DFT results

Formula  Space group  Case  Method  Remark  Result  measured
Ga2AsSb  P3m1  (11-20) surface, 4.2 Å film  GGA-PBE  -  surface energy 0.34 J m-2  -
Zn2SeTe  P3m1  -  LAK  doubtful: it includes the strain energy of another functional's geometry  ΔE$_{f}$ -0.67 eV atom⁻¹  -
MgZn4S5  I-4  (100) surface, 4.3 Å film  PBE0@PBE  -  CBM depth below vacuum 3.55 eV  -
Cd$_{4}$P$_{6}$ICl  C2, monoclinic  -  PBEsol+D3(BJ)  -  directional harmonic mean hole mass ⟨1/m$_{h}$*⟩⁻¹ 0.489 mₑ  -
SnCdSeTe  R3m, rhombohedral  V$_{Te}$ (q = 0), 28-site supercell, all Δμ = 0 relative to the elemental phases  GGA-PBEsol  -  ΔE$_{f}$ 1.65 eV  -
hexagonal Gd2O3  P-3m1  (0001) surface, 11.7 Å film  MACE-MPA-0+D3(BJ) (machine-learned potential)  -  surface energy 1.15 J m-2  -
famatinite Cu$_{3}$SbS$_{4}$  I-42m, tetragonal  W$_{Sb}$, 1/4 substitution  BLYP  -  electronic DOS in a window of about ±0.4 eV centered on the Fermi energy 0.243 states/eV per atom  -
NaNO2  Imm2  (010) surface, 5.4 Å film  PBE0@PBE  -  calculated E$_{g}$ (direct) 5.280 eV  bulk NaNO2 (Imm2): optical gap 3.14 eV (single crystal, 298 K, approximate, optical absorption edge)
half-Heusler TiCoSb  F-43m  (110) surface, 10.4 Å film  GGA-PBE  -  surface energy 1.74 J m-2  -
galena (PbS)  Fm-3m, cubic  (001) face, 11.8 Å thick film  GGA-PBEsol  -  surface energy 0.23 J m-2  -
Ag$_{3}$In intermetallic  P-3m1, trigonal  -  LDA  -  volume per atom 17.7 A^3/atom  Ag3In (Pm-3m): volume 17.79 Å³/atom (diffraction)
rock-salt GaN  Fm-3m  neutral N vacancy, 32-atom cell  LDA  -  calculated electronic gap between occupied and empty levels 0.000 eV  -
In$_{4}$Al$_{2}$As$_{3}$Sb$_{3}$  Cm, monoclinic  -  GGA-PBE  -  volume per atom 30.5 A^3/atom  -
ordered Hg$_{0.25}$Zn$_{0.75}$S(010) surface  Cm, monoclinic  5.9 Å thick film  HSE06@PBE  -  ionization potential 6.82 eV  -
PtPdSe$_{2}$S$_{2}$(010) surface  P2$_{1}$/c, monoclinic  5.6 Å thick film  GGA-PBE  doubtful: it includes the strain energy of another functional's geometry  surface energy 0.67 J m-2  -
ZrTa$_{2}$C$_{3}$ (zirconium tantalum carbide)  P-3m1, trigonal  -  GGA-PBEsol  -  a 3.188 Å; lattice constant c 7.823 Å  -